formula; symmetry; case; functional; remark; result; experimental value
MgNa2H4; I4/mmm; -; LDA; doubtful; hole mass (harmonic mean over directions) 0.929 m_e; -
OsSmGe3; I4mm; -; PBEsol; -; "density of states within about 0.2 eV of the Fermi level 2.253 states/eV per atom; spin polarisation near the Fermi level 82.14 %; largest spin moment on one atom 5.530 μB"; -
PbVO2; R-3m; -1% uniaxial strain along [11-20]; PBEsol; without LO-TO splitting; highest zone-center phonon 479 cm⁻¹; -
Zn3CdMgS5; R3m; +1% uniaxial strain along [1-100]; PBEsol; -; "lowest optical phonon at the zone centre (negative if imaginary) 35.30 cm⁻¹; mean electronic relative permittivity 5.719; long-wavelength refractive index (mean over directions) 2.392"; -
Co4HfSc; F-43m; -; HSE06; -; density of states within about 0.2 eV of the Fermi level 0.742 states/eV per atom; -
GaCd2PN4; Pmn21; -; PBEsol; -; formation energy -0.26 eV per atom; -
PdPtSc2; P4/mmm; -; PBEsol; -; bulk modulus 137 GPa; -
AlGaCa2; R3m; -; HSE06+D3(BJ); -; formation energy -0.28 eV per atom; -
Sn2Rh; Fm-3m; -2% biaxial strain in the (001) plane; HISS; -; volume 20.4 Å³ per atom; unstrained Sn2Rh (I4/mcm): volume 19.25 Å³/atom (diffraction)
W3Rh; Pm-3m; -; AM05; without LO-TO splitting; highest zone-center phonon 227 cm⁻¹; -
NiAs-type MgSe; P63/mmc; -; MACE-MPA-0+D3(BJ) (machine-learned potential); -; energy relative to the zinc blende structure -62.98 meV/atom; -
MgZnCdSe3; P21; -; HLE16; -; "mean electronic relative permittivity 4.523; long-wavelength refractive index (mean over directions) 2.127"; -
Pd9AlIn2; Immm; +2.4% biaxial strain in the (001) plane, other dimensions held; PBEsol; -; lowest optical phonon at the zone centre (negative if imaginary) 55.31 cm⁻¹; -
Ta3Si2; P4/mbm; -; r²SCAN; -; "density 12.74 g/cm³; mean distance to the nearest neighbour 2.528 Å; lattice constant a 6.680 Å; lattice constant c 3.501 Å; mean distance from Ta to its 4 nearest neighbours 2.627 Å"; -
CaLa2InS; P4/mmm; -; r²SCAN; -; "elastic constant C33 103.2 GPa; elastic constant C44 19.98 GPa; Poisson's ratio (Hill average) 0.255; longitudinal speed of sound in a polycrystal 4.298 km/s; transverse speed of sound in a polycrystal 2.466 km/s; elastic Debye temperature 255.7 K"; -
CdMgO2; I-42d; -; r2SCAN+D3(BJ)-ATM; -; hole mass (harmonic mean over directions) 1.027 m_e; -